Compound; Symmetry; System; Functional; Result; lab value
ordered Cd0.5Zn0.5S; P3m1; neutral vacant S site (next to 1 Cd and 3 Zn), 32-atom cell, from the pure elements; PET-OMat-S (machine-learned potential); E_f 3.2 eV; -
NaLi3Nb4O12; C2; -; PBEsol; "average electronic part of the relative permittivity 4.155; n∞ (orientational average) 2.038"; -
LuInAl2O6; R3; -; PBEsol; effective mass of electrons 0.36 mₑ; -
SnSiGe; Cm; (010) facet, 4.2 Å film, hydrogen-capped; r2SCAN; ionization potential 5.2 eV; -
Co3NiCu2; C2/m; (100) facet, 8.3 Å film; PBE; "mean density of states in a window of roughly ±0.2 eV centred on EF 1.321 states/eV per atom; spin polarisation near the Fermi level -73.31 %; max. atomic spin moment ms 1.830 Bohr magnetons"; -
PbSiCl6; P312; -; MACE-MPA-0+D3(BJ) (machine-learned potential); volume 31 Å³/atom; -
ordered W0.5Mo0.5Te2; Pmn2_1; free-standing 2D crystal, 1 layer; LDA; WF 4.7 eV; -
rhombohedral BN; -; free-standing 2D crystal, 4 layers; LDA; calculated band gap 3.9 eV; BN (R3m): optical gap 6.15 eV (film, 1 layer, 4 K, deep-UV reflectance contrast)